First-principles data

SOGGA11 gives ZrSe2 in R-3m a calculated lowest direct band-gap energy E_dir of 1.229 eV. As measured, ZrSe2 (P-3m1) has a smallest direct gap of 1.61 eV.

HISS+SOC predicts that BeZn4SeTe4 in R3m has a calculated lowest direct band-gap energy E_dir of 1.834 eV.

LC-ωPBE gives Cd3In2GaSb3S3 in Cm a calculated lowest direct band-gap energy E_dir of 4.704 eV.

HSE06 predicts that BeO in F-43m (-3% biaxial strain in the (001) plane) has a calculated lowest direct band-gap energy E_dir of 9.789 eV. Experimentally, unstrained BeO (P63mc) has a band gap of 10.59 eV (ground-state structure, not zinc-blende).

SCAN gives Sb2GaN2As in P3m1 a calculated lowest direct band-gap energy E_dir of 0.605 eV.

HSE06 predicts that NaAlSnS4 in I-4 has a calculated lowest direct band-gap energy E_dir of 3.892 eV.

TASK gives Mg2Zn3SSe4 in R3m (-1.6% biaxial strain in the (10-10) plane) a calculated lowest direct band-gap energy E_dir of 3.176 eV.

HSE06 gives lithium cyanide (LiCN) in Pnma a calculated lowest direct band-gap energy E_dir of 7.468 eV.

r2SCAN predicts that Mg2BN2Br in C2/c (at 8 GPa) has a calculated lowest direct band-gap energy E_dir of 4.655 eV.

HSE06 gives ordered Zr0.75Ti0.25O2 in P-43m (+0.8% biaxial strain in the (001) plane) a calculated lowest direct band-gap energy E_dir of 5.131 eV.

PBEsol gives AlSiCN in P3m1 (+1.2% biaxial strain in the (0001) plane) a calculated lowest direct band-gap energy E_dir of 4.005 eV.

PBEsol+D3 predicts that InAlSe3 in R3c (remark: doubtful: the gap is so narrow that the bands may be crossed or inverted) has a calculated lowest direct band-gap energy E_dir of 0.217 eV.

WC gives ScIn2AlN4 in Amm2 (at 15 GPa) a calculated lowest direct band-gap energy E_dir of 1.600 eV.

r2SCAN predicts that SnHfF6 in Fm-3m has a calculated lowest direct band-gap energy E_dir of 4.933 eV.

r2SCAN gives ordered Mg0.5Cd0.5Se0.5Te0.5 in R3m (on the lattice of MgZnSeTe) a calculated lowest direct band-gap energy E_dir of 1.743 eV.

LDA gives GaAl3AsSb3 in R3m a calculated lowest direct band-gap energy E_dir of 0.170 eV.

PBEsol gives Na2SrGeCl6 in R3 (on the lattice of Ag2SrGeCl6) a calculated lowest direct band-gap energy E_dir of 4.066 eV.

HSE06+D3 predicts that SiSSe in C2/m (-4.5% biaxial strain in the (001) plane) has a calculated lowest direct band-gap energy E_dir of 3.616 eV, a strain-induced change in total energy of 24.27 meV atom⁻¹ and a ⟨σ∥⟩ (tension positive) of -3.238 GPa.

HSE06 predicts that GeSi5 in Imm2 (-1.5% uniaxial strain along [010]) has a calculated lowest direct band-gap energy E_dir of 1.632 eV.

LDA gives Ca3MoO6 in C2/m a calculated lowest direct band-gap energy E_dir of 2.389 eV.

HSE06 gives Pb3HgSTe3 in R3m a calculated lowest direct band-gap energy E_dir of 1.044 eV.

GW (G0W0@r²SCAN) gives SrZnOTe in P63mc a calculated lowest direct band-gap energy E_dir of 3.260 eV.

TPSSh predicts that calcium nitride (Ca3N2) in P-3m1 (+2.4% biaxial strain in the (10-10) plane, other dimensions held) has a calculated lowest direct band-gap energy E_dir of 2.216 eV, a strain-induced change in total energy of 7.829 meV atom⁻¹ and a ⟨σ∥⟩ (tension positive) of 3.175 GPa. As measured, unstrained Ca3N2 (α, anti-bixbyite, Ia-3) has a band gap of 1.55 eV.

HISS predicts that kesterite-type CZTSe (+3% shear strain between [110] and [001]) has a calculated lowest direct band-gap energy E_dir of 1.368 eV, a strain-induced change in total energy of 2.603 meV atom⁻¹ and a shear stress of 1.198 GPa. Experimentally, unstrained Cu2ZnSnSe4 (tetragonal, I-4) has a band gap of 1.0 eV.

HSE06 predicts that MgPb3Sn2Te6 in C2/m (at 4 GPa) has a calculated lowest direct band-gap energy E_dir of 0.741 eV.

MGGAC gives LiBaAlSb2 in I-4m2 a calculated lowest direct band-gap energy E_dir of 1.003 eV.

r2SCAN predicts that Cu6TaVS8 in P-4m2 has a calculated lowest direct band-gap energy E_dir of 1.476 eV.

rVV10 predicts that CdSiS3 in R-3 (on the lattice of ZnSiS3) has a calculated lowest direct band-gap energy E_dir of 1.394 eV.

r²SCANh predicts that MgSc2O4 in Cmcm has a calculated lowest direct band-gap energy E_dir of 4.618 eV.

TPSSh gives Ca2SnSe2S in Imm2 a calculated lowest direct band-gap energy E_dir of 1.852 eV.

GLLB-SC predicts that Ga3AlN4 in P-43m (-0.8% uniaxial strain along [001]) has a calculated lowest direct band-gap energy E_dir of 3.776 eV. Experiment gives Ga3AlN4 (alloy, P63mc) a band gap of 3.95 eV (film, 106 nm, 300 K, spectroscopic ellipsometry).

CAM-B3LYP gives In4GeSb2Te in I-42m a calculated lowest direct band-gap energy E_dir of 2.336 eV.